## Ti (Im-3m)
r²SCAN results
density of states within about 0.2 eV of the Fermi energy: 2.223 states/eV per atom
mean magnitude of the group velocity on the Fermi surface: 3.026 10⁵ m/s

## Sb3B5As8 (Pm)
revTPSS results
remark: doubtful: the average over energy may be far from the value at the Fermi level itself, and can even change the other way
density of states within about 0.4 eV of the Fermi energy: 0.180 states/eV per atom

## Al8C3Sn3 (C2/m), external pressure of 5 GPa
GGA-PBEsol results
remark: doubtful
density of states within about 0.4 eV of the Fermi energy: 0.255 states/eV per atom

## In2GaAs3 (P3m1), P3m1 site ordering, fraction of unlike pairs = 17%
PBE0 results
remark: doubtful: it includes the strain energy of another functional's geometry
E − E(P3m1 order, 33% unlike pairs): -2.351 meV atom⁻¹

## ReO3-type AlF3
DFT-LDA results
CBM effective mass: 0.55 mₑ

## Sn3SiO8 (P2/m), at 20 GPa
rigid-ion Morse (force field) results
volume per atom: 10 Å³ per atom

## ordered Ta0.5Nb0.5C (R-3m), (0001)-plane biaxial strain: +1.5%
DFT-LDA results
volume per atom: 11 Å³ per atom

## Hf2TiC3 (P2/m), (001)-plane biaxial strain: -3.6%
PET-OMat-S (machine-learned potential) results
volume per atom: 11 Å³ per atom

## ordered Mg0.375Zn0.625Te (Pm)
r²SCAN results
CBM effective mass: 0.16 mₑ

## HgGeSe2 (Pmn21)
GGA-PBE results
remark: doubtful: it relaxed to a cell whose proportions differ from the given one's by over 8%
CBM effective mass: 0.34 mₑ

## EuCd2Ag3 (Cmmm), with the lattice vectors of EuAg3Au2
LDA (VWN) results
total magnetic moment per atom: 1.2 μB/atom

## TaW2 (Fmmm), uniaxially strained by -1% along [100]
SevenNet-l3i5 (machine-learned potential) results
strain energy: 0.989 meV atom⁻¹
applied uniaxial stress (σ > 0 for tension): -1.887 GPa

## Pb2HfSnO6 (P4/mmm), external pressure of 20 GPa
r²SCAN results
(V − V_0)/V_0: -8.736 %

## Si2CGe (P-4m2), (001)-plane biaxial strain: -1%
WC results
density of states within about 0.2 eV of the Fermi energy: 0.224 states/eV per atom

## ordered Si0.5Ge0.5 (C2/m)
optB88-vdW results
remark: doubtful: it includes the strain energy of another functional's geometry
formation energy per atom: 0.0 eV atom⁻¹

## W3PtS5Se3 (P3m1)
r²SCAN results
calculated band gap E_g: 0.0 eV

## Na2TaNbO6 (P4/mmm), -3% biaxial strain in the (001) plane
GGA-PBEsol results
lattice constant a: 3.826 Å
c-axis lattice parameter: 7.970 Å
mass per unit volume: 5.919 g/cm³
average nearest-neighbour interatomic distance: 2.086 Å
distance from sodium to the closest atom in its first coordination shell: 2.705 Å
first-shell Na bond distance (max.): 2.776 Å

## α-cristobalite SiO2 (P41212)
Vashishta (force field) results
volume per atom: 14 Å³ per atom
experimental value: volume = 14.36 Å³/atom (301 K, diffraction)

## Cd2CrO4 (Fmmm)
GGA-PBEsol results
remark: not the ground state
volume per atom: 11 Å³ per atom

## Sr3HfTiO7 (I4mm)
MACE-MPA-0 (machine-learned potential) results
lowest ω_opt(Γ) (< 0 if imaginary): -169.0 1/cm

## MoNi3Ge2Si2 (Pm)
optB88-vdW results
remark: doubtful: it includes the strain energy of another functional's geometry
formation energy per atom: -0.2 eV atom⁻¹

## La2Zr2O7 (Fd-3m), uniaxially strained by +3% along [001]
r²SCAN results
mass per unit volume: 5.938 g/cm³
average nearest-neighbour interatomic distance: 2.176 Å
distance from oxygen to the closest atom in its first coordination shell: 2.101 Å
first-shell O bond distance (max.): 2.352 Å
⟨ε_⊥⟩: -0.826 %
experimental value: unstrained La2Zr2O7 (Fd-3m): density = 5940 kg/m³

## Ca3AsPO8 (R3m)
PET-OMAD-S (machine-learned potential) results
volume per atom: 12 Å³ per atom

## zinc-blende GaP (F-43m)
PET-OMAD-S+D3(BJ) (machine-learned potential) results
remark: without LO-TO splitting
highest phonon wavenumber at q = 0 (without LO–TO splitting): 361 1/cm
experimental value: highest zone-centre phonon = 367 cm⁻¹ (zinc blende, Raman spectroscopy)

## cubic perovskite PbGeO3, uniaxially strained by +2% along [001]
vdW-DF-cx results
volume per atom: 12 Å³ per atom
experimental value: unstrained PbGeO3 (R-3): volume = 17.08 Å³/atom (293 K, diffraction)

## FeCoPt (I4mm)
MACE-MPA-0 (machine-learned potential) results
second-order elastic constant C44: 105.9 GPa
isotropic Poisson ratio (VRH): 0.315
polycrystalline longitudinal sound velocity: 4.849 km/s
polycrystalline transverse sound velocity: 2.520 km/s
Debye temperature derived from elastic moduli: 355.9 K

## Sn2SiGeO8 (Pmmm), (001)-plane biaxial strain: +2%
PBE+D3 results
calculated band gap E_g: 0.6 eV

## PtGe3Se3Te (P4/mmm)
GGA-PBEsol results
remark: doubtful
density of states within about 0.2 eV of the Fermi energy: 0.251 states/eV per atom

## BaSrZr2O6 (P4/mmm), (001)-plane biaxial strain: +2.4%
r²SCAN results
CBM effective mass: 0.53 mₑ

## Zn2AsBr (R3m)
optB88-vdW results
volume per atom: 26 Å³ per atom

## VMo2Si6 (Fmmm), (100)-plane biaxial strain: +3%
GGA-PBE results
first-shell V bond distance (max.): 2.714 Å
strain perpendicular to the (100) plane: -0.964 %

## Ba2PbSnO6 (P4/mmm), uniaxially strained by +0.5% along [110]
r²SCAN results
strain energy: 0.198 meV atom⁻¹
applied uniaxial stress (σ > 0 for tension): 1.105 GPa